Compound	Space group	System	Theory	Remark	Result	measured
GaAl5P2As4	#156	neutral Al(P) defect (next to 4 Al), 48-atom supercell, elemental reference states	PET-OMat-S (machine-learned potential)	-	ΔEf 3.71 eV	-
Ti2TaSi4Ge2	#5	-	WC	doubtful: it includes the strain energy of another functional's geometry	E_mix (ref. Ti2TaGe6 and Ti2TaSi6, both C222) 14.47 meV/atom	-
Ag2Te3	#71	(0 0 1) face, 9.9 Å thick film	MS-B86bl	doubtful	N(E) within ~0.2 eV of EF 0.220 states/eV per atom	-
Zn3Al2Te6	R3	neutral Zn interstitial, 33-atom cell	revTPSS	-	computed widest DOS gap near the Fermi level EF 0.943 eV; computed HOMO-LUMO energy gap ΔEHL 0.943 eV	-
Ta2WN3	#143	-	optB88-vdW	-	N(E) within ~0.4 eV of EF 0.394 states/eV per atom	-
ordered Cs0.5K0.5MgSb0.5As0.5	#44	-	GGA-PBEsol	doubtful	ε(0) 12.8	-
NaH3O2	#61	-	rVV10	-	unit-cell edge length a 6.146 Å; b lattice parameter 6.178 Å; lattice parameter c 11.44 Å	a = 6.213 Å (298.15 K, diffraction, on the paper's own axes)
Mo5B2P	#140	-	SOGGA	-	N(E) within ~0.4 eV of EF 0.654 states/eV per atom	-
Ta5WCN5	Pm	neutral Ta vacancy (site 5 of 5), 24-atom cell	HSE	-	N(E) within ~0.4 eV of EF 0.197 states/eV per atom	-
ordered In0.6Ga0.4P0.2Sb0.8	#44	-	WC	-	N(E) within ~0.2 eV of EF 0.035 states/eV per atom	-
ordered Ba0.5Sr0.5CaZnN2	#38	-	HISS	-	computed E_gap 1.91 eV	-
Ga4AlN2As3	R3m	neutral As vacancy (site 2 of 3), 30-atom cell, from the pure elements	vdW-DF2	doubtful: it includes the strain energy of another functional's geometry	ΔEf 0.06 eV	-